Computed values

Formula; Space group; observed; Functional; Result
orthorhombic Ta3B4; Immm; volume 10.30 Å³/atom (diffraction); DFT (r2SCAN); mean atomic volume 10.3 Å³/atom
orthorhombic La2GeAs (111) surface; Cmcm; -; DFT (r2SCAN); surface formation energy 0.70 J m-2
orthorhombic MoRuBe; Ima2; -; r2SCAN+rVV10; net magnetization 0.00 Bohr magnetons per atom
tetragonal MgGa2SnN4; I-42m; -; PBEsol, with HSE06's band energies; "acoustic-mode share of the resistance to electron transport, to the nearest 5 percent 15 %; electron transport relaxation time τ_e 190 fs; μ_e (best axis, full e–ph matrix elements) 1800 cm² V⁻¹ s⁻¹; thermopower magnitude at an electron density of 10¹⁸ cm⁻³ from the same model 240 μV K⁻¹; n-type density-of-states effective mass from HSE06 bands 0.18 m₀; in-plane (basal) mobility of electrons in a uniaxial crystal 1800 cm² V⁻¹ s⁻¹"
orthorhombic HfNbB2; Amm2; -; Eliashberg theory (on r2SCAN's linear response, with PBEsol's spin-orbit correction); "Sommerfeld coefficient γ (r2SCAN, SOC-corrected where applicable) 4.19 mJ/(mol K²); anisotropic Eliashberg Tc with the r2SCAN functional (incl. SOC correction, if any) 0.1 K; EPC constant λ 0.33; superconducting critical temperature T_c (isotropic Migdal–Eliashberg, r2SCAN, with any spin–orbit coupling correction) 0.0 K; λ × mean-squared phonon energy from r2SCAN (SOC correction included, if any) 670 meV²; ω_log 32.9 meV"
Cd3InAlO6; R3m; -; Boltzmann equation in r2SCAN; "fraction of the phonon thermal conductivity carried by interband tunneling at room temperature (r2SCAN BTE) 3.00 %; r2SCAN Boltzmann-transport lattice thermal conductivity anisotropy (highest/lowest direction) at room temperature 3.70; 300 K lattice thermal conductivity (LTC) in the lowest-κ direction from r2SCAN Boltzmann transport calculations 2.39 W/m-K; mean phonon Γ/ω at room temperature (r2SCAN BTE) 2.20 %; κ_l,avg (300 K, phonon BTE, r2SCAN) 6.69 W/m-K; average lattice thermal conductivity at room temperature for a grain size of 20 nm (r2SCAN) 3.23 W/m-K"
monoclinic NaHf3S6 (001) surface; C2/m; -; r2SCAN+rVV10; E_vac − E_F 2.75 eV
monoclinic Sc2Zr3C4; C2/m; -; DFT (r2SCAN); "shear modulus 119 GPa; Young's modulus of elasticity 285 GPa"